First-principles data

BaTe4O9 (space group C2/c) / PBE0 / lattice parameter along the a axis: 19.977 Å / unit-cell edge length b: 4.568 Å / cell parameter along the c axis: 23.238 Å / unit-cell angle β: 112.93 degrees
IrAs3 (space group Im-3) / OFR2 / lattice parameter along the a axis: 8.488 Å [experimental value: a = 8.467 Å]
monoclinic NiWO4, r²SCAN-relaxed geometry / HSE06 (remark: on the structure from r²SCAN, of the electrons alone, at long wavelengths) / refractive index: 2.23 / double refraction: 0.126
NaSmP2S6 (space group P21/c) / LDA / lattice parameter along the a axis: 11.320 Å / unit-cell edge length b: 7.206 Å / cell parameter along the c axis: 10.808 Å / unit-cell angle β: 111.81 degrees
CuSe3Br (space group Pmna) / HSE06+D3 / lattice parameter along the a axis: 14.199 Å / unit-cell edge length b: 4.310 Å / cell parameter along the c axis: 7.624 Å [experimental value: a = 14.363, b = 4.488, c = 7.696 Å (diffraction, on the paper's own axes)]
AlO(OH) (space group Pmn21) / optB88-vdW / stiffness matrix element C33: 335 GPa / stiffness matrix element C44: 160 GPa / stiffness matrix element C66: 123 GPa
K2Si2O5 (space group Cc) / B3LYP (remark: it relaxed far from the starting structure) / enthalpy of formation: -2.73 eV/atom [experimental value: formation enthalpy -2508.7 kJ/mol (monoclinic, 298 K)]
monoclinic Bi3FeMo2O12 / PBE0 / optical permittivity ε_opt: 4.90
Bi12GeO20 (space group I23) / PBE0 / cell volume per atom: 16.1 Å³ per atom [experimental value: volume 15.82 Å³/atom (diffraction)]
C15 LuRh2 / PBE0 / cell volume per atom: 16.9 Å³ per atom [experimental value: volume 16.58 Å³/atom (diffraction)]
wolframite-type MnMoO4 / PBEsol (remark: of the electrons alone, at long wavelengths) / refractive index: 4.50 / double refraction: 1.19 [experimental value: MnMoO4 (C2/m): refractive index 2.11 (mean index, strongly birefringent)]
CdSc2S4 (space group Fd-3m) / PBE / cell volume per atom: 22.6 Å³ per atom
ZnCr2Se4 (space group Fd-3m), on the r2SCAN structure / HSE06 / theoretical E_gap: 1.19 eV [experimental value: optical gap 1.28 eV (spinel, optical measurement)]
AlB2-type LuB2 / r2SCAN0 / lattice parameter along the a axis: 3.236 Å / cell parameter along the c axis: 3.700 Å [experimental value: a = 3.246, c = 3.704 Å (hexagonal)]
ICl (space group P21/c) / revPBE+D3 / enthalpy of formation: -0.23 eV/atom [experimental value: formation enthalpy -8.44 kcal/mol (α, 298 K)]
KTaO3 (space group Pm-3m) / r2SCAN+rVV10 / highest zone-centre mode frequency (LO/TO splitting included): 810 cm⁻¹
BaDy2CuO5 (space group Pnma) / LDA (remark: in its own antiferromagnetic order; 4f moments left out) / magnetic moment: 0.00 μ_B/atom
CsCl-type LuPd / PBEsol / magnetic moment: 0.00 μ_B/atom
BaSn5 (space group P6/mmm) / revPBE / cell volume per atom: 31.7 Å³ per atom
smithsonite (ZnCO3) (space group R-3c), r²SCAN-relaxed geometry / diffusion Monte Carlo / cohesive energy: 5.00 eV/atom
B2 ScRh / r2SCAN+D4 / enthalpy of formation: -1.07 eV/atom [experimental value: formation enthalpy -189 kJ/mol]
LiGdF4 (space group I41/a) / PBE0 / theoretical E_gap: 10.76 eV
MoBr3 (space group Pmmn) / vdW-DF-cx / theoretical E_gap: 1.10 eV
hexagonal Mn3Ge (space group P63/mmc) / r2SCAN0 / magnetic moment: 1.07 μ_B/atom [experimental value: Mn3Ge (D0_22, I4/mmm): saturation moment per atom 0.23 μB (298 K, composition Mn3.4Ge)]
HoFeO3 (space group Pnma) / HSE06+D3 (remark: 4f levels left out) / theoretical E_gap: 3.63 eV [experimental value: band gap 2.07 eV (orthorhombic GdFeO3-type perovskite, powder, 300 K, UV-Vis-NIR absorption)]
WAl4 (space group Cm) / r2SCAN0 / enthalpy of formation: -0.21 eV/atom
Ti2InC (space group P63/mmc) / vdW-DF-cx (remark: the same as without the splitting, since it is a metal in vdW-DF-cx) / highest zone-centre mode frequency (LO/TO splitting included): 646 cm⁻¹
Cr2O3 (space group R-3c), after r2SCAN+U structural relaxation / B3LYP / theoretical E_gap: 4.62 eV [experimental value: band gap 3.4 eV]
rock-salt EuS (space group Fm-3m) / B3LYP / static dielectric constant: 14.4 [experimental value: static permittivity 11.1]
Ba3Gd2P4S16 (space group Pbcn) / r2SCAN / enthalpy of formation: -1.38 eV/atom
rock-salt LuN / revPBE / lattice parameter along the a axis: 4.791 Å [experimental value: a = 4.753 Å (NaCl type)]
triclinic CuWO4 / PBEsol / lattice parameter along the a axis: 4.704 Å / unit-cell edge length b: 4.870 Å / cell parameter along the c axis: 5.891 Å / unit-cell parameter α: 87.30 degrees / unit-cell angle β: 81.73 degrees / unit cell angle ∠(a, b): 86.63 degrees [experimental value: a = 4.709, b = 5.845, c = 4.884 Å (triclinic cuproscheelite, powder x-ray diffraction, on the paper's own axes)]